{"formula": "B2 TlBr", "xc": "GGA-PBEsol", "density [g/cc]": 7.914, "mean NN distance [angstrom]": 3.384, "lattice parameter a [angstrom]": 3.907, "⟨d⟩ from the Br site to its 8 NNs [angstrom]": 3.384, "measured": "density = 7.54 g/cm³, a = 3.97 Å (CsCl type, 298 K)"}
{"formula": "HfTiN2", "sg": "No. 123", "xc": "GGA-PBEsol", "atomic volume [A^3/atom]": 10.4}
{"formula": "Mg2SSe", "sg": "No. 156", "case": "at 1 GPa", "xc": "GW (G₀W₀@PBE)", "calculated minimum direct band gap [eV]": 4.270}
{"formula": "Si2O3H2", "sg": "R-3", "case": "+1.2% uniaxial strain along [0001]", "xc": "PET-OMAD-S+D3(BJ) (machine-learned potential)", "atomic volume [A^3/atom]": 11.6, "measured": "unstrained Si2O3H2 (R-3): volume = 12.79 Å³/atom (100 K, diffraction)"}